| Compound | Symmetry | Case | Method | Remark | Result | measured |
|---|---|---|---|---|---|---|
| Zr2ZnN | R-3m | - | r²SCAN | - | density of states N(E) averaged over approximately EF ± 0.2 eV 0.474 states/eV per atom; average vF 3.825 10⁵ m/s; Hill-averaged shear modulus GH 73.78 GPa; Young's modulus (Voigt–Reuss–Hill average) 187.3 GPa; second-order elastic constant C11 276.1 GPa; second-order elastic constant C12 68.68 GPa | - |
| TiRu2In | Fm-3m | - | r²SCAN | - | calculated band-gap energy 0.00 eV | - |
| AgCu2SbTe4 | I-42m | - | DFT-LDA | without LO-TO splitting | maximum zone-center phonon frequency (no LO-TO splitting) 194 1/cm | - |
| Ga2AlInAs3Sb | Cm | - | r²SCAN | - | smallest first-neighbour distance of aluminum 2.457 angstrom; d_max from Al to its first coordination shell 2.630 angstrom | - |
| Ga4AlP4As | Imm2 | - | rMS-RPBEl | - | calculated minimum vertical band gap 1.709 eV | - |
| WMo3 | C2/m | - | r²SCAN | - | calculated band-gap energy 0.00 eV | - |
| 3C-carborundum | F-43m | - | HSE | - | calculated minimum vertical band gap 5.754 eV | smallest direct gap = 6.0 eV (3C, 298 K) |
| kesterite CZGS | - | biaxially strained by +3% in the (110) plane | MACE-MPA-0+D3(BJ) (machine-learned potential) | - | frequency of the lowest Γ-point optical mode (negative values denote imaginary frequencies) 76.25 1/cm | - |
| CrB-type YGe | - | +1.6% biaxial strain in (001), no Poisson relaxation | HSE | - | density of states N(E) averaged over approximately EF ± 0.2 eV 0.392 states/eV per atom; average vF 5.726 10⁵ m/s; energy relative to the unstrained structure 7.535 meV per atom; average of the two in-plane principal stresses (tension taken as positive) 3.155 GPa | - |
| trilithium tantalate | C2/m | biaxially strained by -1% in the (001) plane | DFT-LDA | - | calculated minimum vertical band gap 2.462 eV | unstrained Li3TaO4 (alloy, Fm-3m): smallest direct gap = 4.95 eV (diffuse reflectance) |
| Mo4Ru3Al | P4/mmm | - | HISS | - | calculated band-gap energy 0.00 eV | - |
| LuSc2InN4 | P4/mmm | - | GGA-PBEsol | - | frequency of the lowest Γ-point optical mode (negative values denote imaginary frequencies) 120.2 1/cm; directionally averaged lattice thermal conductivity κL at 300 K 13.11 W/(m·K); κ_lat ⊥ c at 300 K 13.30 W/(m·K); c-axis lattice thermal conductivity at 300 K 12.72 W/(m·K); Tr(κL)/3 at 300 K with zero isotopic mass variance 13.12 W/(m·K) | - |
| Cd2Zn3Te5 | I-4m2 | [100], [001] shear strain component = +3.6% | HSE | without LO-TO splitting | maximum zone-center phonon frequency (no LO-TO splitting) 191 1/cm | - |
| alpha-PbO2-type stannic oxide | Pbcn | biaxially strained by +2.4% in the (001) plane | r²SCAN | - | energy relative to the unstrained structure 13.33 meV per atom; average of the two in-plane principal stresses (tension taken as positive) 7.230 GPa | - |
| Ra2MgF6 | I4/mmm | - | rSCAN | doubtful | mh* (harmonic average over directions) 3.409 m_e | - |
| MgHg2SeTe2 | P3m1 | - | r²SCAN | - | calculated density 6.388 g/cm^3; avg. NN distance rNN 2.739 angstrom; a 4.541 angstrom; cell parameter along the c axis 11.06 angstrom; ⟨d⟩ from the Mg site to its 4 NNs 2.783 angstrom | - |
| W5Cr | P4/mmm | - | r²SCAN | without LO-TO splitting | maximum zone-center phonon frequency (no LO-TO splitting) 310 1/cm | - |
| AlB3P2Sb2 | Cmm2 | - | r²SCAN | - | density of states N(E) averaged over approximately EF ± 0.2 eV 0.017 states/eV per atom; Hill-averaged shear modulus GH 77.55 GPa; Young's modulus (Voigt–Reuss–Hill average) 186.5 GPa; Voigt-Reuss-Hill Poisson ratio ν_VRH 0.203; Vickers hardness HV from an empirical formula 11.71 GPa; longitudinal sound velocity vl (polycrystalline) 6.842 km s⁻¹ | - |
| Ta4Au | I4/m | biaxially strained by +2% in the (110) plane | DFT-LDA | - | density of states N(E) averaged over approximately EF ± 0.2 eV 0.859 states/eV per atom; energy relative to the unstrained structure 11.62 meV per atom; average of the two in-plane principal stresses (tension taken as positive) 5.330 GPa | - |
| rutile-type iridium dioxide | - | [100], [001] shear strain component = +3.38% | MACE-MPA-0 (machine-learned potential) | - | energy relative to the unstrained structure 3.951 meV per atom; shear stress τ 3.376 GPa | - |
| Au2CaSnSe2Te2 | C2 | - | rev-vdW-DF2 | doubtful: it relaxed to a cell whose proportions differ from the given one's by over 8% | ΔEf -0.47 eV per atom | - |
| GeSn4C | Cm | at 3 GPa | HSE | - | density of states N(E) averaged over approximately EF ± 0.2 eV 0.095 states/eV per atom | - |
| LiAgSO4 | I-4 | - | revM06 | - | calculated band-gap energy 6.61 eV | - |
| Hf2Ta3Pt | R-3m | - | PET-OMat-S (machine-learned potential) | - | bulk modulus K 161 GPa | - |
| Cs2KCoH6 | Fm-3m | - | HSE | - | calculated minimum vertical band gap 4.187 eV; Hill-averaged shear modulus GH 13.49 GPa; Young's modulus (Voigt–Reuss–Hill average) 33.93 GPa; second-order elastic constant C11 36.25 GPa; second-order elastic constant C12 16.82 GPa; second-order elastic constant C44 16.81 GPa | - |
| MgGa | Cmmm | - | r²SCAN | doubtful | ħω_p (directional average) 8.277 eV; mean ρ0 × λ over crystal directions 9.933 10⁻¹⁶ Ω m² | - |
| CoRh4Ti5 | P4/mmm | - | GGA-PBEsol | - | density of states N(E) averaged over approximately EF ± 0.2 eV 1.294 states/eV per atom | - |
| Al2SSe2 | Cc | biaxially strained by +1% in the (010) plane | PET-MAD-S 1.6 (machine-learned potential) | - | volume per atom 24.7 Å3/atom | - |
| Mg2CdZnO4 | P-4m2 | - | LDA (VWN) | - | calculated minimum vertical band gap 1.313 eV | - |
| WGeSi | Fdd2 | - | HSE | - | volume per atom 14.1 Å3/atom | - |
| LiLaSn2O6 | R3 | - | N12 | doubtful: it includes the strain energy of another functional's geometry | ΔEf -2.14 eV per atom | - |
| Cs2LiAlCl6 | Fm-3m | at 1.5 GPa | r²SCAN | doubtful: two programs disagree under PBEsol | static relative permittivity 11.8 | - |